Computed values

We ran PBEsol on neutral As on the Bi site (As$_\text{Bi}$) in Bi$_2$AsTe [R$\bar{3}$m, #166] (32-atom supercell, elemental reference states) and found that its E$_f$ is 0.4 eV.
When an Ag-for-Mg substitution (Ag$_\text{Mg}$) in CaMgGa$_2$ intermetallic [P4/mmm, #123] (substitution level 1/8) is calculated with r2SCAN+D3(BJ)-ATM, the substitutional energy is 0.6 eV.
Measurements on undoped AgAlO2 (3-layer polytype, R-3m) find a band gap of 3.2 eV (powder, diffuse reflectance). We ran HSE06 on an Au-for-Ag substitution (Au$_\text{Ag}$) in delafossite silver aluminum oxide [R$\bar{3}$m, #166] (substitution level 1/7) and found that its calculated widest band gap in the vicinity of the Fermi level is 2.693 eV and its calculated HOMO-LUMO gap is 2.693 eV.
When the (101) surface plane of W$_2$Co intermetallic [I4/mcm, #140] (9.2 Å slab) is calculated with AM05 (remark: doubtful: it includes the strain energy of another functional's geometry), the surface energy γ is 4.0 J m-2.
When a S-for-O substitution (S$_\text{O}$) (site 1 of 5) in barium metavanadate [C222, #21] (substitution level 1/18) is calculated with vdW-DF2, the substitutional energy is 3.5 eV.
We ran HSE12 on the (010) surface of LiCrGe2O6 [C2/c] (8.5 Å film) (remark: doubtful: it includes the strain energy of another functional's geometry) and found that its surface energy γ is 1.8 J m-2.
We ran r2SCAN+rVV10 on a sheet of Sn2PtSe6 [R-3] (1 layer) (remark: doubtful: two programs disagree under rev-vdW-DF2) and found that its CBM effective mass is 0.62 mₑ.
We ran r2SCAN+D3(BJ) on ScInS3 [Cmc21] and found that its direction-averaged hole mass m$_h$ (harmonic mean) is 0.633 mₑ.
When Mg$_2$Cd$_2$Zn$_4$Te$_3$Se$_5$ [Pm, #6] is calculated with r2SCAN, the volume per atom is 27 A^3/atom.
When the (0001) surface plane of V$_2$Mo$_2$Al$_3$ intermetallic [R$\bar{3}$m, #166] (6.1 Å slab) is calculated with r2SCAN, the surface energy γ is 2.3 J m-2.
We ran r2SCAN on a Cd-for-Al substitution (Cd$_\text{Al}$) in BiAlB$_2$O$_6$ [C2, #5] (substitution level 1/4) and found that its M$_{tot}$ per cell is 1 Bohr magnetons and its largest atomic spin magnetic moment is 0.208 Bohr magnetons.
When Li substituting for Al in θ-Al2Cu [I4/mcm] (3.12% Li) is calculated with r2SCAN, the lattice parameter a is 6.006 Å, the cell length c is 4.791 Å, the average nearest-neighbor distance at the 15-coordinate dopant site is 2.917 Å and the relative change in mean atomic volume is 0.018 %.
When ordered Hf$_{0.5}$Ti$_{1.5}$C [P$\bar{3}$m1, #164] is calculated with mBEEF, the DOS within ~0.4 eV of E$_F$ is 0.760 states/eV per atom.
When Ba$_4$SiCl$_4$ [C2/m, #12] is calculated with PET-MAD-S 1.6+D3(BJ) (machine-learned potential), the VRH shear modulus G is 8.49 GPa, the E$_{VRH}$ is 22.24 GPa, the Poisson's ratio (Voigt–Reuss–Hill average) is 0.311, the polycrystalline longitudinal sound velocity is 3.026 km/s, the transverse acoustic velocity v$_T$ in polycrystalline form is 1.585 km/s and the Debye characteristic temperature from elastic data is 155.3 K.
When Pd$_4$AlGaS$_6$ (palladium aluminum gallium sulfide) [P1, #1] is calculated with PBEsol, the reflectivity at 589 nm is 45.66 %, the refractive index at a wavelength of 589 nm is 2.676, the extinction coefficient k at 589 nm is 2.487, the refractive index at a wavelength of 193 nm is 2.070 and the extinction coefficient k at 193 nm is 1.724.
When the (010) surface plane of SrMn$_2$F$_6$ (strontium manganese fluoride) [C2/m, #12] (4.1 Å slab) is calculated with HSEsol (remark: not the ground state), the largest atomic spin magnetic moment is 4.285 Bohr magnetons.
We ran LAK on Sn2PbCdS4 [P4/mmm] (remark: doubtful: it includes the strain energy of another functional's geometry) and found that its E$_{form}$ is -0.5 eV per atom.
When the (100) surface of Cd4HgO5 [C2/m] (9.6 Å film) is calculated with LDA (remark: doubtful), the work function is 5.4 eV.
When the (10$\bar{1}$0) surface plane of Pt$_5$Al intermetallic [P$\bar{6}$2m, #189] (4.1 Å slab) is calculated with HSE06, the DOS within ~0.2 eV of E$_F$ is 0.850 states/eV per atom.
When Ca$_2$MgZn$_4$Al$_3$ intermetallic [P$\bar{4}$m2, #115] is calculated with BEEF-vdW, the DOS within ~0.4 eV of E$_F$ is 0.432 states/eV per atom.
When the (001) surface plane of MgScZn$_3$ intermetallic [Cmcm, #63] (6.5 Å slab) is calculated with r2SCAN, the calculated band gap is 0.0 eV.
When the (010) surface plane of NiYb intermetallic [Pnma, #62] (11.7 Å slab) is calculated with LDA (remark: doubtful: it includes the strain energy of another functional's geometry), the surface energy γ is 1.4 J m-2.
When neutral Ag on the Pt site (Ag$_\text{Pt}$) (site 4 of 4) in Pt$_9$AgCu$_2$ intermetallic [P4/mmm, #123] (simulation box of 48 atoms) is calculated with optPBE-vdW, the DOS within ~0.4 eV of E$_F$ is 0.846 states/eV per atom.
When the (100) surface plane of Mg$_2$HgZnSe$_4$ (magnesium mercury zinc selenide) [I$\bar{4}$2m, #121] (14.8 Å slab) is calculated with HSE06, the electron affinity (EA) is 3.9 eV.